Computed values

half-Heusler HfPdSn [F-43m] by optB86b-vdW => cell length a 6.312 Å [measured: a = 6.299 Å (diffraction)]
vacancy-ordered double perovskite Cs2SnBr6 by BEEF-vdW => cell length a 11.361 Å [measured: a = 10.79 Å (J1_1 (K2PtCl6 type), diffraction)]
wulfenite (PbMoO4) [I41/a] by MS2 => cell length a 5.438 Å, unit-cell parameter c 12.023 Å [measured: a = 5.42, c = 12.1 Å (wulfenite)]
Ca12Al14O33 [I-4, tetragonal] by SCAN => cell length a 11.975 Å, unit-cell parameter c 11.876 Å
Zr2Ag [I4/mmm, tetragonal] by MS2 => cell length a 3.261 Å, unit-cell parameter c 11.871 Å [measured: a = 3.253 Å (C11b)]
sphalerite (ZnS) by DFT (PBEsol) => cell length a 5.357 Å [measured: a = 5.41 Å (cubic, 300 K)]
RbBa2P5O15 [Pc, monoclinic] by AM05 => cell length a 8.773 Å, lattice parameter b 7.403 Å, unit-cell parameter c 14.056 Å, angle between the a and c axes 128.63 degrees
cubic FeGe by DFT (LDA) => cell length a 4.537 Å [measured: a = 4.7 Å (B20)]
Ni2Si [Pnma] by DFT (PBEsol) => cell length a 4.923 Å, lattice parameter b 3.703 Å, unit-cell parameter c 7.004 Å [measured: a = 5.001, b = 3.727, c = 7.054 Å (powder, Guinier X-ray diffraction, on the paper's own axes)]
cubic Cs2KMnF6 by vdW-DF2 => cell length a 9.208 Å [measured: a = 9.067 Å (single crystal, single-crystal X-ray diffraction)]
Fe2B2O5 [P-1] by vdW-DF2 => cell length a 3.421 Å, lattice parameter b 6.163 Å, unit-cell parameter c 9.539 Å, α 103.37 degrees, angle between the a and c axes 91.89 degrees, lattice angle γ 92.02 degrees [measured: a = 3.239, b = 6.168, c = 9.387 Å (single crystal, single-crystal X-ray diffraction, on the paper's own axes)]
LaV2Al20 [Fd-3m, cubic] by B3LYP => cell length a 14.657 Å [measured: a = 14.622 Å (CeCr2Al20-type cubic, powder, 300 K, X-ray diffraction)]
hexagonal CuS by r2SCAN-L => cell length a 3.793 Å, unit-cell parameter c 16.413 Å [measured: a = 3.8, c = 16.36 Å (covellite)]
RbCu2VS4 [Ama2] by AM05 => cell length a 7.417 Å, lattice parameter b 18.523 Å, unit-cell parameter c 5.355 Å [measured: a = 7.382, b = 18.187, c = 5.413 Å (293 K, diffraction, on the paper's own axes)]
trirutile-type NiTa2O6 by RPBE => cell length a 4.828 Å, unit-cell parameter c 9.168 Å [measured: a = 4.722, c = 9.15 Å (tri-rutile, powder, diffraction)]
Rb(H2SeO3)(HSeO3) [P2_12_12_1, orthorhombic] by r2SCAN+rVV10 => cell length a 5.874 Å, lattice parameter b 6.111 Å, unit-cell parameter c 17.658 Å [measured: a = 5.919, b = 6.252, c = 17.951 Å (diffraction, on the paper's own axes)]
Ag2GeS3 [Cmc2_1, orthorhombic] by hybrid DFT (HSE06) => cell length a 11.956 Å, lattice parameter b 7.069 Å, unit-cell parameter c 6.447 Å [measured: a = 11.791, b = 7.079, c = 6.344 Å (diffraction, on the paper's own axes)]
SbSBr [Pnma] by r2SCAN-L => cell length a 8.489 Å, lattice parameter b 3.975 Å, unit-cell parameter c 10.032 Å [measured: a = 8.26, b = 3.97, c = 9.79 Å (diffraction, on the paper's own axes)]
alpha-TeO2 by rVV10 => cell length a 4.918 Å, unit-cell parameter c 7.590 Å [measured: a = 4.8 Å (tetragonal)]
Ta2NiS5 [Cmcm, orthorhombic] by DFT (r2SCAN) => cell length a 3.438 Å, lattice parameter b 12.793 Å, unit-cell parameter c 15.181 Å [measured: a = 3.415, b = 12.146, c = 15.097 Å (orthorhombic, earlier experimental structure determination, on the paper's own axes)]
Ba2BiInSe5 [Cmc2_1, orthorhombic] by LAK => cell length a 4.398 Å, lattice parameter b 19.724 Å, unit-cell parameter c 13.536 Å [measured: a = 4.328, b = 19.117, c = 13.181 Å (293 K, diffraction, on the paper's own axes)]
MgIn2S4 [Imma, orthorhombic] by AM05 => cell length a 7.641 Å, lattice parameter b 7.563 Å, unit-cell parameter c 10.703 Å
Ti3AlC2 [P6_3/mmc, hexagonal] by r2SCAN+D4 => cell length a 3.062 Å, unit-cell parameter c 18.582 Å [measured: a = 3.079, c = 18.589 Å (polycrystal, Rietveld refinement)]
tetragonal BaC2 [I4/mmm, tetragonal] by r2SCAN+rVV10 => cell length a 4.349 Å, unit-cell parameter c 7.221 Å [measured: a = 4.41, c = 7.07 Å (CaC2 type)]
andradite (Ca3Fe2Si3O12) by r2SCAN0 => cell length a 12.001 Å [measured: a = 12.048 Å (andradite, synthetic end member)]
c-BN by PBE+D3 => cell length a 3.607 Å [measured: a = 3.615 Å (zincblende, 298 K)]
Ir by r2SCAN+rVV10 => cell length a 3.833 Å [measured: a = 3.839 Å (fcc, 298 K)]
DyAs [Fm-3m, cubic] by r2SCAN+D3 => cell length a 5.770 Å [measured: a = 5.78 Å (NaCl type)]
brownmillerite-type Ca2Fe2O5 by DFT (r2SCAN) => cell length a 5.425 Å, lattice parameter b 14.684 Å, unit-cell parameter c 5.574 Å [measured: a = 5.426, c = 5.597 Å (powder, 295 K, X-ray Rietveld refinement, on the paper's own axes)]
Nb2AlC MAX phase [P63/mmc] by BLYP => cell length a 3.168 Å, unit-cell parameter c 13.982 Å [measured: a = 3.107, c = 13.888 Å (polycrystal, aluminium-poor samples)]
α-CsCl [Pm-3m] by DFT (LDA) => cell length a 3.970 Å [measured: a = 4.123 Å (CsCl type, 298 K)]
tetragonal AgGaS2 by LAK => cell length a 5.891 Å, unit-cell parameter c 10.463 Å [measured: a = 5.757, c = 10.304 Å (X-ray diffraction)]